First-principles data

Formula; Space group; Theory; Remark; Result; observed
NiNd2BaO5; #71; r2SCAN+U; -; volume 15 Å³/atom; volume 14.70 Å³/atom (diffraction)
LaSnO; P4/nmm; r2SCAN+rVV10; -; "density 6.27 g/cm³; energy above competing phases 51 meV/atom; cohesive energy 5.86 eV/atom; states at Fermi level 0.21 per eV per atom"; -
AgBaGe; #194; r²SCAN; -; volume 29 Å³/atom; -
Ba2Rh2Sn; Immm; r²SCAN; -; "shear modulus 17 GPa; Young's modulus 46 GPa"; -
Sc2GeTe4; #122; HSE; -; theoretical band gap 0.7 eV; -
CsW(PO4)2; C2/m; r²SCAN; the magnetic order is undecided; "largest atomic moment 0.45 μB; magnetisation 0.06 T; lead of parallel spins over the best other order 0.0 meV per magnetic atom"; -
Ni2Co3Y; #191; r²SCAN; -; "density 7.78 g/cm³; energy above competing phases 49 meV/atom; cohesive energy 4.75 eV/atom; states at Fermi level 0.90 per eV per atom"; -
Zn4TeSe3; #121; HSE; -; theoretical band gap 2.3 eV; -